First-principles data

* MgSb2O6 [P42/mnm]: diffusion Monte Carlo on cohesion (with LDA's fixed nodes, against r2SCAN) cohesive energy correction ΔE_coh from diffusion quantum Monte Carlo 0.08 eV/atom
* Fe7Si2 [P-3m1, trigonal]: r²SCAN net spin moment 1.83 μB/atom
* ordered Hf2.5Zr0.5C2 [C2/m, monoclinic]: the RPA on the volume (on r2SCAN's orbitals) RPA atomic volume 14.81 Å3/atom
* Ca4Al2Si2O11 [C2]: r²SCAN modulus of rigidity (G) 89 GPa, Young's modulus (Y) 223 GPa
* VWO4 [Pbcn, orthorhombic]: r²SCAN (remark: the magnetic order is undecided) net spin moment 0.00 μB/atom
* olivine-type calcium thiosilicate: r²SCAN net spin moment 0.00 μB/atom
* Ti2Ag [I4/mmm, tetragonal]: r²SCAN formation energy per atom -0.04 eV/atom [experiment: formation enthalpy = -6.901 kJ/mol (powder, direct synthesis calorimetry)]
* Sb4Se3SI4 [Pm, monoclinic]: r2SCAN+rVV10 K0 21 GPa